Within r2SCAN, LiRu$_{9}$ (P$\bar{6}$m2, hexagonal) is found to have a volume of 13.6 Å³/atom.

Within r2SCAN, NbGaGe (Cmcm, orthorhombic) is found to have a volume of 16.3 Å³/atom.

rock-salt ScBi (Fm$\bar{3}$m, cubic) was studied in r2SCAN+rVV10, where its volume equals 26.8 Å³/atom.

Within r2SCAN, La$_{4}$GeN$_{3}$ (P2$_{1}$/m, monoclinic) is found to have a volume of 21.2 Å³/atom.

CsSc3HfS6 (P21/m) was studied in r2SCAN, where its volume equals 24.6 Å³/atom.

Ca$_{4}$Al$_{6}$S$_{13}$ (I$\bar{4}$3m, cubic) was studied in r2SCAN, where its volume equals 28.1 Å³/atom.

BaAl$_{2}$ZrO$_{6}$ (C2/c, monoclinic) was studied in r2SCAN, where its volume equals 14.2 Å³/atom.

Within r2SCAN+rVV10, BaSrCuScO$_{3}$Te (P4/nmm, tetragonal) is found to have a volume of 17.8 Å³/atom.

FrRbS (Pnma, orthorhombic) was studied in rev-vdW-DF2, where its volume equals 37.7 Å³/atom.

In experiments on Sb2O5 (C2/c), the volume is 11.37 Å³/atom (diffraction). Within HSE06, Sb$_{2}$O$_{5}$ (C2/c, monoclinic) is found to have a volume of 12.4 Å³/atom.

Within r2SCAN, In$_{3}$AlO$_{6}$ (R3, rhombohedral) is found to have a volume of 11.5 Å³/atom.

Zr$_{8}$V$_{7}$Ge$_{8}$ (P$\bar{4}$m2, tetragonal) was studied in r2SCAN, where its volume equals 17.7 Å³/atom.

Within r2SCAN, α-PtO$_{2}$ (P$\bar{3}$m1, trigonal) is found to have a volume of 12.0 Å³/atom.

Within r2SCAN, Ni3InSnS2 (C2/m) is found to have a volume of 16.9 Å³/atom.

Within LDA, ScPdSn (F$\bar{4}$3m, cubic) is found to have a volume of 20.4 Å³/atom.

TiCoGa5 (P4/mmm) was studied in r2SCAN, where its volume equals 14.9 Å³/atom.

Ba3Si (Cmcm) (no spin) was studied in r2SCAN+rVV10, where its volume equals 46.1 Å³/atom.

Within vdW-DF-cx, CsSi$_{3}$BP$_{4}$ (P2$_{1}$/m, monoclinic) is found to have a volume of 20.7 Å³/atom.

Within r2SCAN, Ru$_{2}$TiAl (P4/mmm, tetragonal) is found to have a volume of 13.8 Å³/atom.

Within r2SCAN, Lu27In7ZrN35 (P3) is found to have a volume of 13.8 Å³/atom.

Na$_{4}$Li$_{5}$Mg$_{6}$GaSb$_{8}$O$_{32}$ (I$\bar{4}$, tetragonal) was studied in r2SCAN, where its volume equals 11.6 Å³/atom.

Within r2SCAN+rVV10, NaBi2Te4 (R-3m) is found to have a volume of 33.0 Å³/atom.

Within r2SCAN+rVV10, HgTe2 (Pnnm) is found to have a volume of 32.7 Å³/atom.

InNbO3 (Pm-3m) was studied in r2SCAN, where its volume equals 13.2 Å³/atom.

Within r2SCAN, CaZrIr$_{4}$Al$_{3}$ (P4/mmm, tetragonal) is found to have a volume of 17.2 Å³/atom.

Within r2SCAN, Y$_{5}$Sn$_{4}$ (P6$_{3}$/mcm, hexagonal) is found to have a volume of 27.6 Å³/atom.

Within r2SCAN+rVV10, Li$_{32}$Te$_{15}$ (Im$\bar{3}$m, cubic) (non-spin-polarized) is found to have a volume of 22.9 Å³/atom.

Within r2SCAN+rVV10, Rb3Ga6Ge7As4 (F-43m) is found to have a volume of 23.9 Å³/atom.

CaMn$_{3}$O$_{4}$ (Pm$\bar{3}$m, cubic) was studied in r2SCAN+U, where its volume equals 11.6 Å³/atom.

Within r2SCANh, Sr$_{3}$Bi$_{2}$Al$_{2}$O$_{3}$ (P$\bar{6}$2c, hexagonal) is found to have a volume of 24.9 Å³/atom.

Sr$_{2}$TeSe (R$\bar{3}$m, rhombohedral) was studied in r2SCAN, where its volume equals 34.2 Å³/atom.

Mg8TiHg7 (P4mm) was studied in r2SCAN, where its volume equals 20.5 Å³/atom.